* Sn3PI3 (R3m, no. 160): HSE06 hybrid DFT calculated band-gap energy 1.2 eV
* TlLiSe (Pnma, no. 62): HSE06+D3 calculated band-gap energy 1.5 eV
* Ga2InN3 (Cmc2_1, no. 36): HSE06 hybrid DFT calculated band-gap energy 2.2 eV
* LiRb2PO4 (Cmc2_1, no. 36): HSE06 hybrid DFT calculated band-gap energy 6.3 eV
* SnRbF3 (P2_1/m, no. 11): HSE06 hybrid DFT calculated band-gap energy 4.6 eV
* RbScSn2O6 (C2/m): r2SCAN meta-GGA calculated band-gap energy 3.5 eV
* ZrHfSe2S4 (Pm, no. 6): r2SCAN+D4 calculated band-gap energy 0.7 eV
* TlKF2 (R-3m, no. 166): HSE06 hybrid DFT calculated band-gap energy 4.5 eV
* CuPt-type GaInP2: HSE06 hybrid DFT calculated band-gap energy 1.5 eV [expt.: band gap = 1.85 eV (CuPt-ordered, 298 K, ordered alloy, smallest gap observed)]
* BiYO2Br2 (P4mm, no. 99): r2SCAN meta-GGA calculated band-gap energy 3.0 eV
* NbMoH4 (P4/mmm): r2SCAN meta-GGA calculated band-gap energy 0.0 eV
* rhombohedral NdOF (R-3m, no. 166): HSE06 hybrid DFT (remark: 4f levels left out) calculated band-gap energy 6.1 eV
* MgSn4O8B2 (P-4, no. 81): HSE06 hybrid DFT calculated band-gap energy 2.9 eV
* Na5AsS4F2 (Amm2, no. 38): GW (G0W0@r2SCAN) calculated band-gap energy 4.1 eV
* ZnBeNa2P2 (Ibam, no. 72): vdW-DF3-opt2 calculated band-gap energy 1.3 eV
* bismoclite (BiOCl): HSE06 hybrid DFT calculated band-gap energy 3.6 eV [expt.: band gap = 3.3 eV (matlockite, indirect, approximate)]
* LiAgC2O6 (P-1, no. 2): HSE06 hybrid DFT calculated band-gap energy 1.6 eV
* K2NiB2S5 (P2/c): r2SCAN meta-GGA calculated band-gap energy 1.5 eV
* Na2MgF4 (I4/mmm): DD-r2SCANH calculated band-gap energy 12.6 eV
* MoO2S (Amm2, no. 38): r2SCAN+D4 calculated band-gap energy 0.2 eV
* TaSmBa2O6 (C2/m, no. 12): DD-r2SCANH (remark: 4f levels left out) calculated band-gap energy 6.0 eV
* Ba2B3S6Br (R32, no. 155): HSE06 hybrid DFT calculated band-gap energy 4.0 eV
* Li2GeI4 (Cmcm), no spin: r2SCAN meta-GGA calculated band-gap energy 1.6 eV
* Tl2CuSe (P4/nmm, no. 129): r2SCAN meta-GGA calculated band-gap energy 0.0 eV
* LuLaO2Te (P4/nmm, no. 129): HSE06 hybrid DFT calculated band-gap energy 2.1 eV
* BiAgSeS (Pmn2_1, no. 31): HSE06 hybrid DFT calculated band-gap energy 1.0 eV
* K3SbS4 (I-43m, no. 217): HSE06 with spin-orbit coupling calculated band-gap energy 3.4 eV
* TlLiI2 (I4/mcm, no. 140): DFT-LDA calculated band-gap energy 1.1 eV
* TiZrO4 (Pnc2, no. 30): DD-r2SCANH with spin-orbit coupling calculated band-gap energy 5.3 eV [expt.: TiZrO4 (alloy, Pbcn): band gap = 3.65 eV (diffuse reflectance at room temperature)]
* Th3N4 (R-3m, no. 166): an optimally tuned hybrid with spin-orbit coupling calculated band-gap energy 2.2 eV [expt.: band gap = 1.7 eV]
* YAgRb2F6 (I4/m, no. 87): TASK calculated band-gap energy 5.5 eV
* BiBr3 (P21/c): HSE06 hybrid DFT calculated band-gap energy 3.3 eV